Calculated properties

Within DFT-r2SCAN, Hf2Mo2C3 [C2/m, no. 12] is found to have a volume per atom of 12.7 Å³ per atom.
Within DFT-r2SCAN, LaMgCu [P-62m, no. 189] is found to have a volume per atom of 23.9 Å³ per atom.
Within optB86b-vdW, Mg2In2S5 [P-3m1, no. 164] is found to have a volume per atom of 22.4 Å³ per atom.
In experiments on ZrSiTe (P4/nmm), the volume is 21.58 Å³/atom (diffraction). ZrSiTe [P4/nmm] was studied in DFT (LDA), where its volume per atom equals 20.3 Å³ per atom.
PbGeS2 [R3m, no. 160] was studied in r²SCAN+rVV10, where its volume per atom equals 23.0 Å³ per atom.
Mg4CuIn [C2/c, no. 15] was studied in DFT-r2SCAN, where its volume per atom equals 20.7 Å³ per atom.
V6AlSn [Pm-3, no. 200] was studied in DFT-r2SCAN, where its volume per atom equals 15.1 Å³ per atom.
Within DFT-r2SCAN, PrCu4Al [Cmmm, no. 65] is found to have a volume per atom of 15.9 Å³ per atom.
K4Bi2O5 [P-1, no. 2] was studied in DFT-r2SCAN, where its volume per atom equals 20.6 Å³ per atom.
Experiment gives InNbO4 (P2/c) a volume of 11.96 Å³/atom (diffraction). wolframite InNbO4 was studied in DFT-r2SCAN, where its volume per atom equals 12.1 Å³ per atom.
Experiment gives AgAlTe2 (I-42d) a volume of 29.31 Å³/atom (diffraction). chalcopyrite AgAlTe2 was studied in DFT-r2SCAN, where its volume per atom equals 30.7 Å³ per atom.
Within r²SCAN+rVV10, SnSi3Te4 [R3m, no. 160] is found to have a volume per atom of 27.5 Å³ per atom.